## wurtzite ZnTe (space group P6_3mc, No. 186)
PBEsol results
remark: without LO-TO splitting
top zone-centre optical mode: 184 cm-1
lab value: ZnTe (zinc blende, F-43m): highest zone-centre phonon = 177 cm⁻¹ (single crystal, 300 K, off-resonance Raman)

## K2NiF4-type Sr2MnO4
PBEsol results
lattice parameter a: 3.756 Å
unit-cell parameter c: 12.45 Å
mass density: 5.563 g/cm³
average nearest-neighbor distance: 2.070 Å
lab value: a = 3.79, c = 12.43 Å (K2MgF4 type)

## trigonal ordered W0.375Mo0.625N (space group P-3m1, No. 164)
PET-OMAD-S (machine-learned potential) results
min. optical phonon freq. at Γ (imag. as negative): 57.12 cm-1

## LiBiO3 (space group R-3c)
SevenNet-0 (machine-learned potential) results
Voigt–Reuss–Hill shear modulus: 51.39 GPa
E_Hill: 131.3 GPa
elastic stiffness coefficient c11: 178.1 GPa
elastic stiffness coefficient c12: 73.42 GPa
elastic stiffness coefficient c13: 66.36 GPa
elastic stiffness coefficient c33: 129.6 GPa

## 1T-SnSe2 (space group P-3m1, No. 164), pressurized to 8 GPa
PBE+D3(BJ) results
remark: without LO-TO splitting
top zone-centre optical mode: 248 cm-1

## beta-Y2Si2O7 (space group C2/m), +0.8% uniaxial strain along [001]
MACE-MPA-0 (machine-learned potential) results
mean atomic volume: 13.5 Å³ per atom
lab value: unstrained Y2Si2O7 (C2/m): volume = 12.92 Å³/atom (280 K, diffraction)

## tetragonal Pd2Au3 (space group P4/mmm, No. 123)
LDA results
remark: doubtful
density of states within about 0.2 eV of the Fermi energy: 0.464 states/eV per atom

## orthorhombic CdHgBe3Se5 (space group Imm2, No. 44), uniaxial strain ∥ [100]: -1.2%
PBE results
effective mass of electrons: 0.14 m₀